Calculated properties

r2SCAN predicts that Cd3PbSSeTe2 [Fmmm] (remark: doubtful: the cell and its end members may not have kept one structure) has a Pb$_4$SSeTe$_2$–Cd$_4$SSeTe$_2$ mixing energy (Pmmm endmembers as reference) of -8.361 meV atom⁻¹. SevenNet-l3i5 (machine-learned potential) gives a neutral vacant arsenic site (Va$_{\mathrm{As}}$) (site 3 of 3) in calcium niobium nickel arsenide Ca$_2$NbNi$_3$As$_4$ [P$\bar{4}$m2, No. 115] (30-atom cell, from the pure elements) an energy of formation of 3.34 eV. WC predicts that the potassium palladium hydride K$_2$PdH$_6$ [Fm$\bar{3}$m, No. 225] has a volume of 14.6 A^3/atom. PBEsol gives neutral antisite manganese on the tellurium sublattice (Mn$_{\mathrm{Te}}$) in manganese copper telluride MnCu$_3$Te$_4$ [P$\bar{4}$3m, No. 215] (32-atom cell) a density of states N(E) averaged over approximately E$_F$ ± 0.4 eV of 0.487 states/eV per atom, a spin polarization around the Fermi energy of 44.62 %, a total spin moment m$_s$ of the cell of 15.2 μ_B and a largest single-site spin moment (m$_{max}$) of 4.256 μ_B. r2SCAN predicts that a neutral Mg vacancy (site 3 of 3) in Ca6Mg5Al [C2/m] (24-atom cell, from the pure elements) has an energy of formation of 0.63 eV. MACE-MPA-0 (machine-learned potential) gives an arsenic-for-oxygen substitution (As$_{\mathrm{O}}$) (site 2 of 2) in behoite (BeH$_2$O$_2$) (1 in 16) an energy of substitution of 6.80 eV. r2SCAN predicts that a neutral V vacancy (14-fold site) in V6Ga2C [I4/mmm] (36-atom cell) has a greatest distance moved by any host atom of 0.168 Å. HSE06 gives scheelite-type scandium orthovanadate (101) [I4$_1$/a, No. 88] (13.2 Å film) a calculated band gap of 4.21 eV. As measured, bulk ScVO4 (I41/amd) has an optical gap of 3.49 eV (77 K, lowest band of the luminescence excitation spectrum). PBEsol predicts that a (100) slab of Co-Au-Zn compound CoAu$_2$Zn$_5$ [I4/mmm, No. 139] (5.9 Å film) has a surface formation energy of 1.30 J/m^2. PBEsol predicts that a (0001) slab of palladium selenide Pd$_2$Se$_3$ [R$\bar{3}$c, No. 167] (5.5 Å film) has a workfunction of 5.52 eV. PBEsol gives Y$_6$BSe$_3$S$_2$ [C2/m, No. 12] a Debye temperature from elastic constants of 380.3 K. r2SCAN gives a (100) slab of Hf-Ti-Al compound HfTi$_2$Al$_2$ [P4/mbm, No. 127] (7.4 Å film) a workfunction of 3.93 eV. HSE06 gives RbErO2 [R-3m] a largest single-site spin moment (m$_{max}$) of 2.900 μ_B. PBEsol gives an arsenic-for-nitrogen substitution (As$_{\mathrm{N}}$) in strontium calcium nitride SrCa$_2$N$_2$ [P$\bar{3}$m1, No. 164] (1 in 12) a calculated largest energy gap near the Fermi level of 1.533 eV and a calculated HOMO-LUMO gap of 1.533 eV. HSE06 gives a calcium-for-lanthanum substitution (Ca$_{\mathrm{La}}$) in La-Cu-Zn compound LaCu$_2$Zn$_4$ [I4/mmm, No. 139] (1 in 4) an energy of substitution of 0.35 eV. PBEsol gives a (11$\bar{2}$0) slab of Sc-Pt-Au-Zn compound Sc$_4$PtAu$_2$Zn [R$\bar{3}$m, No. 166] (11.7 Å film) a surface formation energy of 1.32 J/m^2. HSE06 gives the Pd-Ni-In-Bi compound PdNiIn$_2$Bi [P3m1, No. 156] a density of states N(E) averaged over approximately E$_F$ ± 0.4 eV of 0.391 states/eV per atom. r2SCAN predicts that a strontium-for-barium substitution (Sr$_{\mathrm{Ba}}$) in barium oxide Ba$_4$O$_3$ [P$\bar{4}$3m, No. 215] (1 in 16) has a unit-cell edge length a of 6.038 Å, an average distance from the dopant site to its 3 nearest neighbors of 2.437 Å and a change in cell volume per atom of -1.137 %. PBEsol gives CdO [Pm-3n] a calculated direct band gap of 0.231 eV. Measurements on CdO (Fm-3m) find a smallest direct gap of 2.26 eV (polycrystal, optical, degenerate n-type, annealed at 900 C, Burstein-shifted, photocurrent spectroscopy). HSEsol gives the (010) surface of Ag2Cu2TeO6 [C2/m] (8.8 Å film) (remark: not the ground state) a calculated band gap of 2.05 eV. MACE-MPA-0 (machine-learned potential) predicts that the scandium rhodium zinc boride Sc$_2$Rh$_4$Zn$_2$B [I4/mmm, No. 139] has an elastic stiffness c44 of 11.27 GPa and a VRH Poisson's ratio of 0.399. PBEsol gives the Sr-Pd-Au-Ga compound Sr$_2$Pd$_5$AuGa$_2$ [P4mm, No. 99] a formation energy from the elements of -0.59 eV per atom. HSE06 gives a (100) slab of Ta-Mo compound Ta$_3$Mo$_5$ [I4/mmm, No. 139] (11.2 Å film) a workfunction of 4.64 eV. r²SCAN+D3(BJ) predicts that a neutral Ca vacancy in Ca2CdI6 [P-31m] (27-atom cell) has a mean outward NN displacement Δr around the defect of 0.028 Å and a greatest distance moved by any host atom of 0.789 Å.